Computed values

hexagonal hafnium diboride, under uniaxial strain of +2% in the [1-100] direction, other dimensions fixed
functional: DFT-HSE06
theoretical E_gap: 0.00 eV
lab value: unstrained HfB2 (P6/mmm): band gap = 0 eV (a metal, no gap)

LiGaSTe [I212121, no. 24]
functional: DD-RSH-CAM+SOC
theoretical E_gap: 3.18 eV

Ga5PAsSb3 [R3m, no. 160], at the lattice parameters of In5PAsSb3
functional: DFT-r2SCAN
⟨d_NN⟩: 2.671 Å
mean Ga-site bond distance (CN = 4): 2.748 Å

TiMo3Ru4 [P-6m2, no. 187]
functional: WC
near-Fermi-level density of states (DOS, window half-width ≈ 0.2 eV): 1.110 states/eV per atom

ScTi3 [Cmcm, no. 63]
functional: DFT-PBEsol
ΔH_f: 0.05 eV/atom

CsAuMnTe2 [Cmme, no. 67]
functional: DFT-r2SCAN
remark: not the ground state; doubtful
directional harmonic mean hole mass ⟨1/m_h*⟩⁻¹: 0.988 m₀

TiCu2Sb [P4/mmm]
functional: DFT-HSE06
remark: without LO-TO splitting
top zone-centre optical mode: 293 1/cm

Ba3Sr2N2S2 [Cm, no. 8]
functional: r2SCAN+SOC
atomic volume: 28.4 Å³/atom

Sc2InAl2GaN6 [Pm, no. 6]
functional: r2SCAN+D3(BJ)-ATM
ΔH_f: -1.17 eV/atom

ZnO [F-43m], +1.12% shear strain between [001] and [110]
functional: PET-OMat-S (machine-learned potential)
E_strained − E_unstrained: 0.329 meV/atom
σ_shear: 0.738 GPa

sodium zinc arsenate (NaZnAsO4) [I-4, no. 82], +2% [100] uniaxial strain
functional: DFT-PBEsol
ε_s: 7.7

AgAl4 [R-3m, no. 166], -2% [11-20] uniaxial strain
functional: DFT-HSE06
remark: without LO-TO splitting
top zone-centre optical mode: 323 1/cm

lithium tetrafluoroaurate (LiAuF4) [I4/mcm, no. 140]
functional: SevenNet-l3i5 (machine-learned potential)
atomic volume: 12.6 Å³/atom
lab value: LiAuF4 (C2/c): volume = 12.22 Å³/atom (diffraction)

LaPd4Al3 [R-3m, no. 166]
functional: PET-OMat-S (machine-learned potential)
bulk elastic modulus: 102 GPa

Li2PtSb [F-43m, no. 216]
functional: PET-OMAD-S (machine-learned potential)
atomic volume: 15.5 Å³/atom

Mg3GeC2N6 [C2/m]
functional: DFT-PBEsol
remark: doubtful: it relaxed to a cell whose proportions differ from the given one's by over 8%
ΔH_f: -0.42 eV/atom